Calculated properties

Calculations on AlCd2 (Immm) with WC yield a bulk modulus K of 71 GPa. Calculations on Sc2NiGa (P4/mmm) with MACE-MPA-0 (machine-learned potential) yield a bulk modulus K of 84 GPa. Calculations on AlHf3 (Pm-3n) (on the lattice of Nb3Al) with hybrid DFT (HSE06) yield a bulk modulus K of 204 GPa. With DFT (PBEsol), we obtain for Rb2SnTe4Zn (I-42m) a bulk modulus K of 19 GPa. With MACE-MPA-0 (machine-learned potential), we obtain for Sc4AsS3 (I4/mmm) a bulk modulus K of 101 GPa. Calculations on Au6LiMn (C2/m) with MACE-MPA-0 (machine-learned potential) yield a bulk modulus K of 112 GPa. With SevenNet-0 (machine-learned potential), we obtain for Ba4NiBiO8 (Cmmm) a bulk modulus K of 68 GPa. With PET-OMat-S+D3(BJ) (machine-learned potential), we obtain for Hg4Mg4S7Se (P3m1) a bulk modulus K of 56 GPa. Calculations on La2Ni4PdSi3 (P-4m2) with SevenNet-l3i5 (machine-learned potential) yield a bulk modulus K of 120 GPa. With DFT (r2SCAN), we obtain for CdHg3Te8Zn4 (P3m1) a bulk modulus K of 44 GPa. Calculations on COSe (R3m) with HSE06+D3 yield a bulk modulus K of 4 GPa. Calculations on Ti3MoC4 (R-3m) with DFT (r2SCAN) yield a bulk modulus K of 286 GPa. With rigid-ion Morse (force field), we obtain for Mg2GeO4 (Imma) a bulk modulus K of 151 GPa. Experiment gives Mg2GeO4 (olivine, Pnma) a bulk modulus of 122.6 GPa (298 K). With hybrid DFT (HSE06), we obtain for PWO (PbWO4) (I41/amd) a bulk modulus K of 66 GPa. In the lab, PbWO4 (I41/a) shows a bulk modulus of 66 GPa (powder, equation of state fitted to measured pressure-volume data). With DFT (r2SCAN), we obtain for MgZrPd2 (P4/mmm) (remark: doubtful) a bulk modulus K of 72 GPa. With MACE-MPA-0 (machine-learned potential), we obtain for Au2NbPd9 (I4/mmm) a bulk modulus K of 161 GPa. With PET-MAD-S 1.6 (machine-learned potential), we obtain for ZnSnCl6 (R-3) a bulk modulus K of 35 GPa. Calculations on Cl6GaY (R-3) (on the lattice of BiGaCl6) with DFT (r2SCAN) yield a bulk modulus K of 24 GPa. With MACE-MPA-0 (machine-learned potential), we obtain for Mg3Zn3S2Se4 (Cm) a bulk modulus K of 53 GPa. With PET-OMat-S (machine-learned potential), we obtain for Nb2Ru2GeSi (Pmc21) a bulk modulus K of 211 GPa. With MACE-MPA-0 (machine-learned potential), we obtain for CdHg2Te4Zn (I-4) a bulk modulus K of 36 GPa. With hybrid DFT (HSE06), we obtain for HfRh4Ag2Si (P4/mmm) (on the lattice of HfRh4Zn2Si) a bulk modulus K of 283 GPa. With PET-MAD-S 1.6 (machine-learned potential), we obtain for Cl4InNa2Tl (Imma) a bulk modulus K of 23 GPa. With DFT (r2SCAN), we obtain for LiNaNb2S4 (P-3m1) a bulk modulus K of 86 GPa. With MACE-MPA-0 (machine-learned potential), we obtain for FeSb3Te4Y8 (R-3m) a bulk modulus K of 55 GPa. Calculations on CaSrTe4 (P4/nbm) with PET-OMat-S (machine-learned potential) yield a bulk modulus K of 34 GPa. Calculations on wurtzite GeSi (P63mc) with DFT (PBEsol) yield a bulk modulus K of 82 GPa. Calculations on LuO4Sb (I41/amd) with hybrid DFT (HSE06) yield a bulk modulus K of 132 GPa. With PET-OMat-S (machine-learned potential), we obtain for AsGa2In3N4 (I-4m2) a bulk modulus K of 106 GPa. Calculations on KHgF3 (Pm-3m) with PET-MAD-S 1.6 (machine-learned potential) yield a bulk modulus K of 61 GPa. With SevenNet-0 (machine-learned potential), we obtain for TaNb4VC3 (Cm) a bulk modulus K of 209 GPa. With MACE-MPA-0+D3(BJ) (machine-learned potential), we obtain for Hg2KSb2Tl (P-3m1) a bulk modulus K of 24 GPa.